Formula  Space group  Functional  Remark  Result  measured
Pd5Pt2Cu4  C2/m  DFT (r2SCAN)  -  reflectance (450 nm) 59 %; reflectance (550 nm) 64 %; reflectance (633 nm) 68 %; reflectance (650 nm) 69 %  -
monoclinic Y₃Rh₇P₄  C2/m  DFT (r2SCAN)  -  bulk modulus 175 GPa  -
orthorhombic TiTaN  Pnma  DFT (r2SCAN)  -  plasma frequency 3.20 eV; rms Fermi velocity 4.26 ×10⁵ m/s; resistivity times mean free path 21.7 ×10⁻¹⁶ Ω m²; lowest plasma frequency 2.61 eV; highest plasma frequency 3.60 eV; resistivity times mean free path along best axis 17.7 ×10⁻¹⁶ Ω m²  -
monoclinic LiLuP₄O₁₂  C2/c  DFT (r2SCAN)  -  energy above hull 0.0 meV/atom; cohesive energy 5.62 eV/atom; density 3.81 g/cm³  -
Co8Rh2Pt  C2/m  DFT (r2SCAN)  -  computed band gap with spin-orbit coupling 0.00 eV  -
monoclinic SrTi₄O₈  C2/m  r2SCAN+U  -  bulk modulus 89 GPa  -
Zr4SnSi  P4/mcc  DFT (r2SCAN)  -  mean Bader basin volume (Zr) 19.3 Å³; mean Bader basin volume (Sn) 26.9 Å³; mean Bader basin volume (Si) 22.8 Å³  -
orthorhombic Ru₂GeSb  Pmc2₁  DFT (r2SCAN)  -  states at Fermi level with spin-orbit coupling 0.29 per eV per atom  -
monoclinic CoRh₂Pt₈  C2/m  DFT (r2SCAN)  -  computed band gap with spin-orbit coupling 0.00 eV  -
CaMgTi2O6  C2/c  DFT (r2SCAN)  -  energy above hull 71 meV/atom; cohesive energy 6.29 eV/atom; density 3.40 g/cm³  -
BaGaSbO5  C2/c  DFT (r2SCAN)  -  distance to the next valence band 0.10 eV  -
monoclinic Ba₅Pt₅Zn₂  C2/m  DFT (r2SCAN)  -  absorption of a small sphere in water (400 to 700 nm) 16 μm²/μm³; absorption of a small sphere in water (700 to 1350 nm) 6.9 μm²/μm³  -
triclinic C₁₂H₂₂N₄O₁₀  P1̄  r2SCAN+rVV10  -  electron density of states mass 10 m_e; effective density of conduction states at 300 K 8.1e+20 per cm³; distance to the next conduction band 0.17 eV; hole mass 4.7 m_e; hole density of states mass 9.1 m_e; effective density of valence states at 300 K 6.9e+20 per cm³  -
trigonal PbYInBr₆  P3̄1c  r2SCAN+rVV10  -  mean electron effective mass 1.80 electron masses  -
trigonal SrLa₂Mn₃O₉  P3̄c1  hybrid DFT (HSE06)  -  computed band gap 0.00 eV  -
monoclinic C₆H₄N₈O₃  C2/c  r2SCAN+rVV10  -  hole mass (at 12° from c) 3.5 m_e; hole mass (along b) 7.8 m_e; hole mass (at 12° from the normal to the bc plane) 9.1 m_e  -
orthorhombic La₄Rh₃Zn  Pmm2  DFT (r2SCAN)  -  interband ε2 (3 eV) 15; interband ε2 (5 eV) 7.1  -
B-type Sm₂O₃  -  DFT (r2SCAN)  4f levels left out  gap slope with pressure 20.5 meV/GPa; computed gap slope with log volume -2.83 eV; computed least direct gap slope with log volume -2.36 eV; hydrostatic bulk modulus 138 GPa  bulk modulus = 153 GPa (powder, pressure-volume equation of state)
rhombohedral ordered Cs₀.₅K₀.₅I  R3̄m  r2SCAN with spin–orbit coupling  -  r2SCAN gap with the coupling 4.24 eV  -
rhombohedral Ca₂Pt₃O₈  R3̄m  DFT (r2SCAN)  -  hole mass (in the ab plane) 3.6 m_e; hole mass (along c) 3.0 m_e  -
tetragonal LiCuPdF₆  P4₂nm  DFT (r2SCAN)  -  net magnetic moment 0.00 μB per atom  -
InClF2  P42/mnm  DFT (r2SCAN)  -  nearest neighbours (In–F) 2.09 Å; nearest neighbours (In–Cl) 2.51 Å  -
rhombohedral W₂Mn₃Si  R3̄m  DFT (r2SCAN)  -  largest spin moment within a sphere 1.94 μB  -
K4NaAuP2  P63/mmc  r2SCAN+rVV10  -  energy above hull 46 meV/atom; cohesive energy 2.42 eV/atom; density 3.01 g/cm³; formation energy with spin-orbit coupling -0.456 eV/atom  -